Calculations on Zr4CoNi3Si4 (Pm) with MS2 yield a volume of 15 Å³/atom.
Calculations on TaNbFe4In2 (R-3m) (+1.2% biaxial strain in the (0001) plane) with revPBE yield a volume of 15 Å³/atom.
Calculations on AuScF4 (R-3m) with GGA-PBEsol yield a volume of 13 Å³/atom.
Calculations on MnVN2 (R-3m) with GGA-PBE yield a volume of 9 Å³/atom.
Calculations on Sc2InGaO6 (R3) with r²SCAN+D3(BJ) yield a volume of 11 Å³/atom.
Experiment gives CsCl (Fm-3m) a volume of 43.24 Å³/atom (diffraction). Calculations on rocksalt caesium chloride (Fm-3m) with PET-OMAD-S (machine-learned potential) yield a volume of 41 Å³/atom.
With GGA-PBEsol, we obtain for Ta3Ni2Si (Fd-3m) (pressure: 2.5 GPa) a volume of 14 Å³/atom.
With GGA-PBE, we obtain for TaSe4 (P4/mcc) a volume of 23 Å³/atom.
Calculations on CaLaLi4Ge4 (C2/m) with GGA-PBE yield a volume of 20 Å³/atom.
Calculations on ordered In0.5Ga0.5N (P3m1) (ε_biax = +2% in the (10-10) plane) with GFN1-xTB (tight binding) yield a volume of 15 Å³/atom.
With PBE+D3(BJ), we obtain for AlGa3B4N4P4 (P-6m2) a volume of 15 Å³/atom.
Calculations on BiSbSeTe2 (C2/m) (C2/m order with 56% unlike pairs) with PBE+D3(BJ) yield a volume of 31 Å³/atom.
Calculations on Ge2Si (P3m1) (ε_[11-20] = +2%, uniaxial) with r²SCAN yield a volume of 22 Å³/atom.
Calculations on AuCu3Sn4 (P2/m) (ε_biax = +1.6% in the (001) plane) with GGA-PBE yield a volume of 21 Å³/atom.
Calculations on MnMoN2 (P-6m2) with SevenNet-l3i5 (machine-learned potential) yield a volume of 9 Å³/atom.
Measurements on Bi (R-3m) find a volume of 35.38 Å³/atom (diffraction). Calculations on bcc elemental bismuth with rSCAN yield a volume of 31 Å³/atom.